First-principles data

## cubic CaPbY4O8 (F-43m, cubic)
MACE-MPA-0 (machine-learned potential) results
longitudinal sound velocity v_l (polycrystalline): 5.373 km/s
polycrystalline shear wave velocity: 2.568 km/s
θ_D^el: 336.9 K

## cubic TiFeNiGa (F-43m, cubic)
PET-OMat-S (machine-learned potential) results
remark: not the ground state
longitudinal sound velocity v_l (polycrystalline): 5.471 km/s
polycrystalline shear wave velocity: 2.458 km/s
θ_D^el: 355.0 K

## cubic TiRuRhAl (F-43m, cubic)
PET-OMat-S (machine-learned potential) results
longitudinal sound velocity v_l (polycrystalline): 6.495 km/s
polycrystalline shear wave velocity: 3.639 km/s
θ_D^el: 499.2 K

## rhombohedral SrCoCuZn (R3m, rhombohedral), at the lattice parameters of SrPdCuZn
PBEsol results
longitudinal sound velocity v_l (polycrystalline): 3.696 km/s
polycrystalline shear wave velocity: 2.108 km/s
θ_D^el: 253.4 K

## cubic CsBaH3 (Pm-3m, cubic)
SevenNet-0 (machine-learned potential) results
longitudinal sound velocity v_l (polycrystalline): 2.775 km/s
polycrystalline shear wave velocity: 1.686 km/s
θ_D^el: 185.8 K

## cubic SrVF6 (Fm-3m, cubic), at the lattice parameters of SrMoF6
PET-OMat-S (machine-learned potential) results
longitudinal sound velocity v_l (polycrystalline): 4.550 km/s
polycrystalline shear wave velocity: 2.418 km/s
θ_D^el: 288.7 K

## antifluorite Mg2Ge (Fm-3m)
PBEsol results
longitudinal sound velocity v_l (polycrystalline): 5.948 km/s
polycrystalline shear wave velocity: 3.722 km/s
θ_D^el: 439.4 K
observed: Debye temperature = 488 K

## orthorhombic Ru4Co2PtNi (Amm2, orthorhombic)
PBEsol results
longitudinal sound velocity v_l (polycrystalline): 5.954 km/s
polycrystalline shear wave velocity: 3.129 km/s
θ_D^el: 448.9 K

## HfFeIr2 (P4/mmm)
PBEsol results
longitudinal sound velocity v_l (polycrystalline): 4.813 km/s
polycrystalline shear wave velocity: 2.621 km/s
θ_D^el: 356.8 K

## cubic Zn5NiSe8 (F-43m, cubic)
MACE-MPA-0 (machine-learned potential) results
longitudinal sound velocity v_l (polycrystalline): 3.802 km/s
polycrystalline shear wave velocity: 1.608 km/s
θ_D^el: 194.1 K

## rhombohedral TaPd (R-3m, rhombohedral)
PBEsol results
longitudinal sound velocity v_l (polycrystalline): 4.590 km/s
polycrystalline shear wave velocity: 2.228 km/s
θ_D^el: 295.7 K

## HfIr7 (Fm-3m)
PET-OMat-S (machine-learned potential) results
longitudinal sound velocity v_l (polycrystalline): 5.087 km/s
polycrystalline shear wave velocity: 2.963 km/s
θ_D^el: 396.6 K

## hexagonal VPd3 (P6_3/mmc, hexagonal)
r2SCAN results
longitudinal sound velocity v_l (polycrystalline): 4.932 km/s
polycrystalline shear wave velocity: 2.412 km/s
θ_D^el: 331.0 K
observed: VPd3 (I4/mmm): longitudinal speed of sound = 5.137 km/s (polycrystal, ultrasonic), transverse speed of sound = 2.664 km/s (polycrystal, ultrasonic)

## triclinic Ga2Sn4BiAs (P1, triclinic)
r2SCAN results
longitudinal sound velocity v_l (polycrystalline): 3.594 km/s
polycrystalline shear wave velocity: 1.996 km/s
θ_D^el: 209.8 K

## cubic Li3AsO4 (P-43n, cubic)
SevenNet-0 (machine-learned potential) results
longitudinal sound velocity v_l (polycrystalline): 5.952 km/s
polycrystalline shear wave velocity: 3.378 km/s
θ_D^el: 506.1 K

## perovskite KTaO3
PET-OMat-S (machine-learned potential) results
longitudinal sound velocity v_l (polycrystalline): 7.122 km/s
polycrystalline shear wave velocity: 4.212 km/s
θ_D^el: 589.8 K
observed: Debye temperature = 311 K (single crystal)